First-principles data

crystal & space group & case & method & remark & result & expt. \\
\hline
bcc Ag & - & - & SevenNet-0 (machine-learned potential) & - & second-order elastic constant C11 82.34 GPa; second-order elastic constant C12 92.71 GPa; second-order elastic constant C44 36.13 GPa & - \\
cubic SnTe & - & - & PBEsol & without LO-TO splitting & maximum zone-center phonon frequency (no LO-TO splitting) 34 cm^-1 & zone-centre TO phonon = 3.2 meV (rock salt, 4 K) \\
Pt3PdGe2Si2 & Pm & at 8 GPa & PBEsol & - & average DOS within approximately ±0.2 eV of the Fermi level 0.247 states/eV per atom & - \\
ZnCd2Se3 & P3m1, #156 & - & MACE-MPA-0 (machine-learned potential) & - & Hill shear modulus 15.18 GPa; E_VRH 40.81 GPa; second-order elastic constant C11 67.43 GPa; second-order elastic constant C12 32.33 GPa; second-order elastic constant C13 28.42 GPa; second-order elastic constant C33 79.35 GPa & - \\
Zn2MgO3 & I-4m2, #119 & (001) biaxial strain, ε_∥ = +2.4%, ε_⊥ = 0 & SevenNet-l3i5 (machine-learned potential) & without LO-TO splitting & maximum zone-center phonon frequency (no LO-TO splitting) 527 cm^-1 & - \\
rocksalt RbI & - & - & GW (G0W0@PBE) & - & calculated minimum vertical band gap 6.080 eV & band gap = 6.1 eV (rocksalt) \\
CsTlCl3 & Fm-3m & -1% uniaxial strain along [110] & r2SCAN & - & energy relative to the unstrained structure 0.169 meV per atom; σ (uniaxial, tension positive) -0.123 GPa & - \\
CoAgAl2 & P4/mmm & spins alternating (110) planes & LDA & - & total magnetic moment per atom 0.00 μ_B/atom & - \\
AlIn3Sb3As & Pmmm, #47 & +0.8% axial strain in the [100] direction & PBEsol & - & average DOS within approximately ±0.2 eV of the Fermi level 0.534 states/eV per atom & - \\
NiIrGeSi & Pmc2_1, #26 & +3.6% axial strain along [001] at fixed cross-section & PBEsol & - & average DOS within approximately ±0.2 eV of the Fermi level 0.355 states/eV per atom; σ (uniaxial, tension positive) 11.13 GPa & - \\
BN & P-6m2, #187 & - & PBE+D2 & without LO-TO splitting & maximum zone-center phonon frequency (no LO-TO splitting) 1362 cm^-1 & BN (hexagonal, AA' stacking, P63/mmc): highest zone-centre phonon = 1366 cm⁻¹ (Raman spectroscopy) \\
LiSbSe2 & R-3m, #166 & - & PBEsol & - & ρ_calc 5.315 g/cm3; avg. NN distance r_NN 2.798 angstrom; a 4.006 angstrom; length of lattice vector c 19.33 angstrom; average nearest-neighbor distance at the 6-coordinate Li site 2.776 angstrom & - \\
TaNaSeS & P-6m2, #187 & - & LDA & without LO-TO splitting & maximum zone-center phonon frequency (no LO-TO splitting) 387 cm^-1 & - \\
SnSiGe2 & P-4m2 & - & MACE-MPA-0 (machine-learned potential) & - & volume per atom 25.0 Å3/atom & - \\
PbSiGe2 & P3m1 & on the lattice of SnSiGe2 & rev-vdW-DF2 & - & average DOS within approximately ±0.2 eV of the Fermi level 0.127 states/eV per atom & - \\
Heusler SnCo2Ti & Fm-3m, #225 & - & optB88-vdW & doubtful & average DOS within approximately ±0.2 eV of the Fermi level 0.410 states/eV per atom; spin polarization around the Fermi energy 39.74 % & - \\
C5Si7 & Cm, #8 & - & PBEsol & - & average DOS within approximately ±0.4 eV of the Fermi level 0.098 states/eV per atom & - \\
VCoSi2 & Pmmm, #47 & - & r2SCAN & - & volume per atom 11.5 Å3/atom & - \\
NbLaO4 & I4_1/a, #88 & applied [110]–[001] shear of +1.5% & PBEsol & - & calculated bandgap energy 4.09 eV & unstrained NbLaO4 (monoclinic fergusonite, C2/c): band gap = 4.35 eV (powder, UV-vis diffuse reflectance) \\
GeZrO4 & P4/nbm, #125 & - & WC & doubtful & electron effective mass m* 1.01 m_e & - \\
GaB3SbAs3 & Ima2 & Cm order with 42% unlike pairs & PBEsol & - & energy relative to the R3m ordering 11.31 meV per atom & - \\
Si2GeO6 & C222, #21 & - & LDA & - & calculated bandgap energy 4.50 eV & - \\
ordered ZnS0.5Te0.5 & P3m1, #156 & - & r2SCAN & without LO-TO splitting & maximum zone-center phonon frequency (no LO-TO splitting) 299 cm^-1 & - \\
IrTiO4 & Cmmm, #65 & +1% axial strain in the [001] direction & TPSS & - & average DOS within approximately ±0.2 eV of the Fermi level 0.370 states/eV per atom & - \\
hexagonal La2O3 & P-3m1 & +2% biaxial strain in the (0001) plane & PBE & - & lowest Γ-point phonon frequency excluding acoustic modes (imaginary reported as negative) 97.37 cm^-1; ⟨ε_∞⟩ 4.781 & unstrained La2O3 (P-3m1): electronic permittivity = 4 (refractive index squared) \\
Ti2CoLiF11 & C2/m, #12 & - & r2SCAN & - & largest on-site spin moment 2.790 μ_B & - \\
Cd3Se2Te & I4/mmm, #139 & - & PET-OMat-S (machine-learned potential) & without LO-TO splitting & maximum zone-center phonon frequency (no LO-TO splitting) 136 cm^-1 & - \\
Ni3MnCs4F12 & R-3m, #166 & - & rSCAN & - & total magnetic moment per atom 0.55 μ_B/atom & - \\
ordered ZnS0.6Se0.4 & R3m, #160 & +2.4% axial strain in the [1-100] direction & LDA & - & harmonic mean of the directional hole effective masses 0.334 m_e; energy relative to the unstrained structure 3.169 meV per atom; σ (uniaxial, tension positive) 2.253 GPa & - \\
zincblende TaC & - & applied [001]–[110] shear of +2.25% & PET-MAD-S 1.6 (machine-learned potential) & - & energy relative to the unstrained structure 1.886 meV per atom; shear stress 1.928 GPa & - \\
HgCdAsCl & P3m1, #156 & - & AM05 & - & average DOS within approximately ±0.2 eV of the Fermi level 0.164 states/eV per atom; average Fermi velocity 3.246 10⁵ m/s & - \\
SnZnS2 & R-3m & - & B3LYP & - & calculated minimum vertical band gap 2.030 eV & - \\